Simulation summary

Sr2YFe3O9 (P-3m1) by r2SCAN → density of states within about 0.4 eV of the Fermi level 0.231 states/eV per atom, spin polarisation near the Fermi level -16.46 %, largest spin moment on one atom 3.474 μB
HfZr3Co4Pt4In4 (P-43m), ↑↑↓↓ by r2SCAN → density of states within about 0.4 eV of the Fermi level 0.277 states/eV per atom, largest spin moment on one atom 1.790 μB
Ta4V2Ge5 (Ibam) by HSE12 → density of states within about 0.4 eV of the Fermi level 0.386 states/eV per atom
Ti2O3 (Ia-3), same cell size and shape as Mn2O3 by PBEsol+SOC → density of states within about 0.4 eV of the Fermi level 0.714 states/eV per atom, largest spin moment on one atom 0.905 μB, largest orbital moment on one atom, in size 0.016 μB
MnFe11Ag4Pd2Ni2 (I4mm) by r2SCAN → density of states within about 0.4 eV of the Fermi level 0.696 states/eV per atom, spin polarisation near the Fermi level -62.64 %, largest spin moment on one atom 3.891 μB
PdCoNi2Si8 (R-3m), at 6 GPa by optB86b-vdW → density of states within about 0.4 eV of the Fermi level 0.231 states/eV per atom
Cr4Fe2AlGa (Pmmn) by SCAN → density of states within about 0.4 eV of the Fermi level 0.723 states/eV per atom
Hf2TaMoGe2 (Pmc21) by r2SCAN → density of states within about 0.4 eV of the Fermi level 0.260 states/eV per atom
NbMnNi2 (I4/mmm), spins parallel by PBEsol → density of states within about 0.4 eV of the Fermi level 0.812 states/eV per atom, spin polarisation near the Fermi level -16.50 %, largest spin moment on one atom 2.027 μB
Zr3Ta5Si8 (Pm) by PBEsol → density of states within about 0.4 eV of the Fermi level 0.475 states/eV per atom
IrTl2BiO8 (Cmmm) by LDA → density of states within about 0.4 eV of the Fermi level 0.368 states/eV per atom, spin polarisation near the Fermi level 9.96 %, largest spin moment on one atom 0.461 μB
Zr2Ti2Si3GeTe4 (Fmm2) by rev-vdW-DF2 (remark: doubtful) → density of states within about 0.4 eV of the Fermi level 0.258 states/eV per atom
CrMoP2 (P-6m2), P-6m2 chemical order, 19% hetero-pairs by HSE06 → density of states within about 0.4 eV of the Fermi level 0.322 states/eV per atom
Ru2NiRhAl2 (P4mm), at a pressure of 5 GPa by PBEsol → density of states within about 0.4 eV of the Fermi level 0.845 states/eV per atom
C20H20F6O4PS12 (P-1), +1.5% uniaxial strain along [010], other dimensions held by rVV10 → density of states within about 0.4 eV of the Fermi level 0.069 states/eV per atom
Ca2Nb2SnGe (Cmcm), -0.5% uniaxial strain along [010] by r2SCAN → density of states within about 0.4 eV of the Fermi level 0.612 states/eV per atom, energy relative to the unstrained cell 0.166 meV/atom, uniaxial stress, positive in tension -0.439 GPa
MnRh5Ga6 (Immm), same cell size and shape as MnCo5Ga6 by HSE03 → density of states within about 0.4 eV of the Fermi level 0.171 states/eV per atom
Nb2W2S7Se (P3m1), +5.4% shear strain between [1-100] and [0001] by rev-vdW-DF2 → density of states within about 0.4 eV of the Fermi level 0.382 states/eV per atom, energy relative to the unstrained cell 1.676 meV/atom, shear stress 0.313 GPa
AuCu2GaS4 (C2) by PBEsol → density of states within about 0.4 eV of the Fermi level 0.563 states/eV per atom, energy relative to the I-42m order -2.238 meV/atom
Mn4Ru8SbAs3 (Pm-3m), uniaxial strain ε = -0.75% along [001] by BEEF-vdW → density of states within about 0.4 eV of the Fermi level 0.606 states/eV per atom, spin polarisation near the Fermi level 82.45 %, largest spin moment on one atom 3.495 μB, energy relative to the unstrained cell 0.541 meV/atom, uniaxial stress, positive in tension -1.582 GPa
LaFeSe3 (Pnma), non-spin-polarized by PBEsol → density of states within about 0.4 eV of the Fermi level 1.111 states/eV per atom, energy relative to the ferromagnetic start 293.6 meV per Fe atom
Hf3NbAl12 (Im-3m), same cell size and shape as Ti3NbAl12 by OFR2 → density of states within about 0.4 eV of the Fermi level 0.469 states/eV per atom
Ag4SnSiS6 (Cm), +1.5% shear deformation between [100] and [010] by PBEsol → density of states within about 0.4 eV of the Fermi level 0.125 states/eV per atom, energy relative to the unstrained cell 0.279 meV/atom, shear stress 0.271 GPa
Y3MnAl3SiGe (P-6), antiferromagnetic order between adjacent (10-11) planes by HSE06 → density of states within about 0.4 eV of the Fermi level 0.261 states/eV per atom, largest spin moment on one atom 3.704 μB
Sr4Zn8SnGeSi6 (I-42m) by MS-B86bl → density of states within about 0.4 eV of the Fermi level 0.180 states/eV per atom
NpGa3 (P4/mmm) by r2SCAN (remark: not the ground state) → density of states within about 0.4 eV of the Fermi level 0.899 states/eV per atom, largest spin moment on one atom 3.567 μB; vs measured: NpGa3 (Pm-3m): ordered moment = 1.56 μB (polycrystal, for Np, 237Np Mössbauer hyperfine field)
In5GaAs2Sb4 (Pm), uniaxial ε_[010] = +1%, ε_⊥ = 0 by r2SCAN (remark: doubtful) → density of states within about 0.4 eV of the Fermi level 0.462 states/eV per atom
PdPtB (P2/m) by TM → density of states within about 0.4 eV of the Fermi level 0.271 states/eV per atom
ordered Ir2Si0.5Ge0.5 (Pmn21), same cell size and shape as Co4SiGe by HSE06 → density of states within about 0.4 eV of the Fermi level 0.276 states/eV per atom
TlSe-type In0.5Ga0.5Se, initialized in the P4/ncc phase by r2SCAN → density of states within about 0.4 eV of the Fermi level 0.124 states/eV per atom, energy relative to the I4/mcm structure -45.85 meV/atom
WCo12 (Im-3) by PBEsol → density of states within about 0.4 eV of the Fermi level 1.280 states/eV per atom, spin polarisation near the Fermi level -47.19 %, largest spin moment on one atom 1.410 μB
WHfS2Te2 (P-3m1) by r2SCAN+D3(BJ) → density of states within about 0.4 eV of the Fermi level 0.454 states/eV per atom